Calculated properties

## tetragonal PdAu₄Ag₃ (space group No. 139), (001)-plane biaxial strain: +1.2%
r2SCAN+D3(BJ)+SOC results
V/N: 16.7 Å^3/atom

## orthorhombic Sc₈SnPb₃N₂ (space group No. 38)
PBEsol results
V/N: 20.2 Å^3/atom

## rhombohedral AlB₄NP₄ (space group No. 160), under 5 GPa
r2SCAN results
V/N: 11.6 Å^3/atom

## ZrV2C2 (space group Immm)
WC results
V/N: 12.2 Å^3/atom

## HfZrAg (space group Immm)
r2SCAN results
V/N: 20.8 Å^3/atom

## monoclinic C₁₄H₄S₁₂ (space group No. 4), uniaxial strain ∥ [100]: -2.4%
r2SCAN+D4 results
V/N: 15.8 Å^3/atom
experiment: unstrained C14H4S12 (P21): volume 16.21 Å³/atom (210 K, diffraction)

## tetragonal Cs₂KYBr₆ (space group No. 139)
r2SCAN results
V/N: 40.7 Å^3/atom

## ε-Fe₃Ge
PBEsol results
V/N: 11.5 Å^3/atom
experiment: volume 12.21 Å³/atom (diffraction)

## tetragonal Cu₃BS₄ (space group No. 121)
BEEF-vdW results
V/N: 16.4 Å^3/atom

## cubic PdSe₂, under 5 GPa
PBEsol results
V/N: 18.5 Å^3/atom
experiment: PdSe2 (Pbca) at ambient pressure: volume 21.20 Å³/atom (diffraction)

## cubic Nb₆NiPt (space group No. 200)
HISS+SOC results
V/N: 16.6 Å^3/atom

## 36H-SiC, (0001)-plane biaxial strain: -1.5%
MEAM (force field) results
V/N: 10.1 Å^3/atom
experiment: unstrained SiC (P3m1): volume 10.33 Å³/atom (diffraction)

## tetragonal CrVNbN₃ (space group No. 107)
LDA results
V/N: 9.0 Å^3/atom

## tetragonal Zn₂Pb₂SnSe₅ (space group No. 139), under 4 GPa
PBEsol results
V/N: 22.7 Å^3/atom

## orthorhombic In₂GaS (space group No. 63), (010)-plane biaxial strain: -2%
PET-OMAD-S (machine-learned potential) results
V/N: 21.6 Å^3/atom

## monoclinic Ga₆AlN₂As₅ (space group No. 8)
PBEsol results
V/N: 18.8 Å^3/atom